formula; space group; case; functional; E_vac − E_VBM [eV]; observed
trigonal GeSi3(11-20); P3m1; H-passivated thin film, t = 3.9 Å; DFT-PBE; 5.59; -
Cd2As2O7; -; (110) film, about 11 Å thick, with Se for the outermost O; rev-vdW-DF2; 6.47; -
orthorhombic CdHgZnTe3(010); Imm2; 6.9 Å thick film; DFT (LDA); 5.35; -
AlSb (aluminum antimonide); -; (110) facet, 6.6 Å thick film; HSE06@PBE; 5.25; ionisation energy 5.22 eV (single crystal, (110) face, 2e+17 carriers per cm³, 300 K, p-type, photoemission threshold)
zinc-blende beryllium sulfide(110); F-43m; 5.2 Å thick film; WC; 6.33; -
orthorhombic germanium selenide; -; 2D form, 3L; rev-vdW-DF2; 4.72; GeSe (orthorhombic layered, Pnma): ionisation energy 5.48 eV (XPS)
orthorhombic GaAl4Sb5(100); Imm2; 6.5 Å thick film; DFT-r2SCAN; 5.03; -
orthorhombic SnO (tin monoxide); Pmn21; 2D form, 2L; revTPSS; 5.23; SnO (P4/nmm): ionisation energy 4.65 eV (film, p-type, measured in air, photoelectron spectroscopy in air)